Computed values

[B1WC] AgCaPO₄ (No. 82): calculated energy gap = 3.90 eV
[r2SCAN meta-GGA] Ag2InGaO4 (Pnnm): ρ_calc = 7.242 g/cm^3, nearest-neighbor distance averaged over all atoms = 2.045 Å, a = 5.446 Å, lattice parameter b = 12.51 Å, unit cell dimension c = 3.126 Å, average of the 2 shortest interatomic distances from the Ag site = 2.092 Å
[rev-vdW-DF2] Sc₃C₂ (No. 164): minimum optical phonon frequency ω_min at the Γ point (imaginary modes negative) = 132.5 cm^-1
[r2SCAN meta-GGA] CuIr₂Ta (No. 139), (001) biaxial strain, ε = -0.8%: minimum optical phonon frequency ω_min at the Γ point (imaginary modes negative) = 135.5 cm^-1
[r²SCAN+D3(BJ)] MgGeAsP (I212121): calculated E_g^dir = 1.636 eV
[DFT-LDA] HgPb₃STe₃ (No. 160): formation enthalpy = -0.33 eV per atom
[SCAN] Ni₂La₂I (No. 187): formation enthalpy = -0.85 eV per atom
[r²SCAN+SOC] Pt₂Mg (No. 189): formation enthalpy = -0.58 eV per atom
[r2SCAN meta-GGA] Fe2Bi2O7 (C2/m) (remark: doubtful): mean atomic volume = 15.1 Å3/atom
[vdW-DF-C09] ZnCuNiY (No. 160): formation enthalpy = -0.30 eV per atom
[DFT (PBEsol)] Ca2BiNbO6 (R-3): minimum optical phonon frequency ω_min at the Γ point (imaginary modes negative) = 73.29 cm^-1, one-third of the trace of the high-frequency dielectric tensor = 5.958, orientationally averaged refractive index in the long-wavelength limit = 2.441, birefringence Δn (n_e − n_o) = -0.015
[MACE-MPA-0 (machine-learned potential)] SrCu3O4 (Cmmm), -1% uniaxial strain along [010]: minimum optical phonon frequency ω_min at the Γ point (imaginary modes negative) = 87.45 cm^-1
[DFT (PBEsol)] VSe₄ (No. 124): single-crystal elastic constant C33 = 128.1 GPa, single-crystal elastic constant C44 = 20.83 GPa, VRH Poisson's ratio = 0.247, polycrystalline longitudinal sound velocity = 4.152 km/s, transverse acoustic velocity v_T in polycrystalline form = 2.408 km/s, elastic Debye temperature θ_D = 291.0 K
[DFT (PBEsol)] Sn₂Ru₂LaY (No. 99): single-crystal elastic constant C33 = 123.4 GPa, single-crystal elastic constant C44 = 14.64 GPa, Drude plasma energy ħω_p averaged over directions = 2.665 eV, basal-plane Drude plasma energy ħω_p = 2.763 eV, c-axis Drude plasma frequency = 2.457 eV, direction-averaged ρλ = 21.11 10⁻¹⁶ Ω m²
[MACE-MPA-0 (machine-learned potential)] ZnCoTi (No. 63): formation enthalpy = -0.30 eV per atom
[PET-OMat-S (machine-learned potential)] Cu₃Hg₂S₅ (No. 160): Voigt–Reuss–Hill shear modulus = 13.97 GPa, Young's modulus (Voigt–Reuss–Hill average) = 39.16 GPa, single-crystal elastic constant C11 = 80.30 GPa, single-crystal elastic constant C12 = 54.86 GPa, single-crystal elastic constant C13 = 55.20 GPa, single-crystal elastic constant C33 = 114.5 GPa
[DFT (PBEsol)] Zn₂CdS₃ (No. 44) (remark: without LO-TO splitting): ω_max(Γ) = 327 cm^-1
[r²SCANh+SOC] orthorhombic CsPbBr3 (Pnma), +2.4% uniaxial strain along [100]: calculated energy gap = 3.34 eV
[PET-OMat-S (machine-learned potential)] Al₂AgPd (No. 123): Voigt–Reuss–Hill shear modulus = 28.36 GPa, Young's modulus (Voigt–Reuss–Hill average) = 78.71 GPa, single-crystal elastic constant C11 = 136.5 GPa, single-crystal elastic constant C12 = 111.9 GPa, single-crystal elastic constant C13 = 110.1 GPa, single-crystal elastic constant C33 = 121.5 GPa
[HSE06 hybrid DFT] Mo₅Ta₂ (No. 139) (remark: without LO-TO splitting): ω_max(Γ) = 284 cm^-1
[HSE06 hybrid DFT] YSeCl (F-43m), on the lattice of LaSeCl: photon energy at which the absorption coefficient reaches 10 μm⁻¹ = 4.079 eV, reflectivity R(λ = 589 nm) = 15.70 %, n(589 nm) = 2.313, extinction coefficient at 589 nm = 0.000, n(193 nm) = 1.526, extinction coefficient at 193 nm = 1.602
[vdW-DF2] Al₄Cu₅Hf (No. 123): mean atomic volume = 14.9 Å3/atom
[SG4] YAlSi (P-62m): mean atomic volume = 19.0 Å3/atom [expt.: YAlSi (Cmcm): volume = 19.57 Å³/atom (diffraction)]
[r2SCAN meta-GGA] Mo₂HfTaP₄ (No. 38): density of electronic states g(E) within roughly 0.2 eV on either side of the Fermi level = 0.289 states/eV per atom
[DFT (PBEsol)] HfTi2NbN4 (P3m1): room-temperature resistivity = 39.5 micro-ohm cm
[RPA@r²SCAN] SnAl₂ZnO₆ (No. 146): formation enthalpy = -2.57 eV per atom
[HSE06+D3] hexagonal gallium(II) sulfide, under +1.12% shear between [1-100] and [11-20]: calculated E_g^dir = 2.810 eV, strain energy = 0.396 meV atom⁻¹, shearing stress = 0.507 GPa [expt.: unstrained GaS (P63/mmc): smallest direct gap = 2.92 eV (modulated reflectance at room temperature)]
[DFT (PBEsol)] Al₂PtRh (No. 65) (remark: without LO-TO splitting): ω_max(Γ) = 339 cm^-1
[optB88-vdW] ordered LaYP₀.₅Sb₀.₅Bi (No. 10), (100) biaxial strain, ε = -2.4%: density of electronic states g(E) within roughly 0.2 eV on either side of the Fermi level = 0.164 states/eV per atom
[rev-vdW-DF2] NiPt₂Ti (No. 139): density of electronic states g(E) within roughly 0.2 eV on either side of the Fermi level = 0.686 states/eV per atom, mean Fermi velocity ⟨v_F⟩ = 3.021 10⁵ m/s
[HSE06 hybrid DFT] ordered Cs₀.₂Rb₀.₈I (No. 71): mean atomic volume = 53.3 Å3/atom
[DFT (PBEsol)] zinc-blende mercury telluride, uniaxial [111] strain of +2%: strain energy = 2.278 meV atom⁻¹, tension-positive uniaxial stress = 1.085 GPa